α-CsCl [Pm3̄m, No. 221]
functional: BLYP
static dielectric constant κ: 12.7
measured: static permittivity = 6.68 (4.2 K)